DFT results

crystal	symmetry	case	experiment	theory	V/N [Å3/atom]
monoclinic ordered CdS0.5Se0.5	Cm	-	-	Stillinger-Weber (force field)	26
Sn3Si3N8	Pm	-1.2% biaxial strain in the (010) plane	-	GGA-PBEsol	13
titanite (calcium titanium silicate)	C2/c	ε_biax = +1.5% in the (100) plane	unstrained CaTiSiO5 (C2/c): volume = 11.49 Å³/atom (diffraction)	SevenNet-0 (machine-learned potential)	12
trigonal ordered Hg0.5Zn0.5Se	P3m1	P3m1 chemical order, 38% hetero-pairs	-	Stillinger-Weber (force field)	25
orthorhombic AlGaY2N4	Pmm2	-	-	GGA-PBE	14
cubic SnAuLu	F-43m	under an applied pressure of 1 GPa	SnAuLu (F-43m) at ambient pressure: volume = 23.58 Å³/atom (diffraction)	MACE-MPA-0 (machine-learned potential)	24
h-ScN	P63/mmc	started as wurtzite	ScN (Fm-3m): volume = 11.46 Å³/atom (diffraction)	GGA-PBE	14
monoclinic Nb5TaC2N4	C2/m	ε_biax = +0.8% in the (010) plane	-	GGA-PBE	11
orthorhombic zinc silicon nitride	Pna21	-	-	PET-OMAD-S (machine-learned potential)	10
orthorhombic Co6GeSi5	Pmm2	under uniaxial strain of -2.25% in the [001] direction	-	GGA-PBEsol	11
monoclinic Ge2OF2	C2/m	-	-	LDA	14
tetragonal GaInCu2Se4	I-4	-	-	PET-OMAD-S (machine-learned potential)	23